DFT results

- NaCl-type BaTe, [111] axis strained uniaxially by -1.5%: DFT-PBEsol calculated band gap Eg 1.3 eV
- ordered AlP0.5As0.5 (R3m, No. 160), biaxially strained by +4.5% in the (0001) plane: HSE06@PBE calculated band gap Eg 1.9 eV
- CNNbTa (P4/mmm, No. 123), uniaxially strained by +4.5% along [001], zero transverse strain: DFT-PBEsol calculated band gap Eg 0.0 eV
- ordered Sn0.2Si0.8C (P3m1, No. 156): rSCAN calculated band gap Eg 1.3 eV
- Mo2N (R-3m): RPBE calculated band gap Eg 0.0 eV [measured: Mo2N (phase not stated): band gap 0 eV (a metal, no gap)]
- Be2MgP2 (P-3m1, No. 164): HSE06@PBE calculated band gap Eg 1.3 eV
- BN3ScY (Imm2, No. 44): DFT (LDA) calculated band gap Eg 0.8 eV
- LaLuO3 (P3m1, No. 156), +2.25% shear deformation between [0001] and [1-100]: HSE06@PBE calculated band gap Eg 6.1 eV [measured: LaLuO3 (Pnma): optical gap 5.6 eV (at an unstated temperature, on a single crystal)]
- beta-GaN: DFT-PBEsol calculated band gap Eg 1.5 eV [measured: band gap 3.28 eV (zincblende)]
- SeTeW (P-6m2, No. 187): LDA (VWN) calculated band gap Eg 0.6 eV
- Ag5NiSn2 (Pm): DFT-PBE calculated band gap Eg 0.0 eV
- HfSi5Ge6 (Cm): DFT-r2SCAN (remark: doubtful: the gap is so narrow that the bands may be crossed or inverted) calculated band gap Eg 0.0 eV